Within PET-MAD-S 1.6 (machine-learned potential), SnSi7 (space group P-43m, No. 215) is found to have a bulk modulus of 79 GPa.
Within PET-OMAD-S (machine-learned potential), HfC (space group P63mc) is found to have a volume of 14.5 Å³ per atom.
PbTaCSn (space group R3m, No. 160) was studied in rev-vdW-DF2, where its energy of formation equals 0.47 eV per atom.
TaMoSSe3 (space group P3m1, No. 156) was studied in PBE+D3(BJ), where its lattice constant a equals 3.322 Å, its lattice constant c equals 12.49 Å, its density equals 7.591 g/cm³, its mean distance to the nearest neighbour equals 2.518 Å, its shortest distance from Ta to its first shell of neighbours equals 2.457 Å and its longest distance from Ta to its first shell of neighbours equals 2.588 Å.
Within r²SCAN, GeSi9C2 (space group Cm, No. 8) (+1.5% (010) biaxial strain) is found to have a longest distance from C to its first shell of neighbours of 2.077 Å and a strain normal to the (010) plane of -0.778 %.
Within PET-OMAD-S (machine-learned potential), GeSc2Se2Te2 (space group Imm2, No. 44) (-3.6% [001] uniaxial strain) is found to have a volume of 24.7 Å³ per atom.
Sr2HfSiO6 (space group P4/mmm, No. 123) (at 5 GPa) was studied in GGA-PBEsol (remark: doubtful), where its hole mass (harmonic mean over directions) equals 1.229 m_e.
Within LDA, La3Al (space group Pm-3m, No. 221) is found to have an elastic constant C44 of 28.24 GPa, a Poisson's ratio (Hill average) of 0.287, a longitudinal speed of sound in a polycrystal of 3.451 km/s, a transverse speed of sound in a polycrystal of 1.885 km/s and an elastic Debye temperature of 203.0 K. Experiment gives La3Al (Pm-3m) a Debye temperature of 160 K (single crystal, calorimetric, T^3 term of the low-temperature heat capacity in 5 T).
Within LDA, RbScF4 (space group P4/mbm, No. 127) is found to have a volume of 15.6 Å³ per atom.
Within GGA-PBEsol, TaWRu2 (space group Pmmm, No. 47) is found to have a density of states within about 0.2 eV of the Fermi level of 1.064 states/eV per atom and a mean Fermi velocity of 4.240 10⁵ m/s.
An isolated sheet of ScTeCl (same cell size and shape as GaTeCl) was studied in HSE, where its ionization potential equals 7.73 eV.
Within r²SCAN, InGa3N4 (space group P3m1, No. 156) is found to have a volume of 12.4 Å³ per atom.